First-principles data

* LaNa₂KI₆ [R3], under biaxial strain of +1% in the (0001) plane: r2SCAN unit-cell edge length a 8.279 angstrom, c-axis length 22.25 angstrom, crystallographic density Dx 3.716 g/cm^3, average nearest-neighbor distance ⟨dNN⟩ 3.225 angstrom, shortest bond length from Na to its first coordination sphere 3.193 angstrom, first-shell Na bond distance (max.) 3.318 angstrom
* brownmillerite Sr2In2O5 [Ima2], -1.2% biaxial strain in the (100) plane: r2SCAN unit-cell edge length a 16.06 angstrom, lattice parameter b 5.994 angstrom, c-axis length 5.767 angstrom, crystallographic density Dx 5.801 g/cm^3, average nearest-neighbor distance ⟨dNN⟩ 2.156 angstrom, shortest bond length from In to its first coordination sphere 2.026 angstrom [experiment: Sr2In2O5 (Ima2): a = 15.84, b = 6.049, c = 5.81 Å (diffraction, on the paper's own axes)]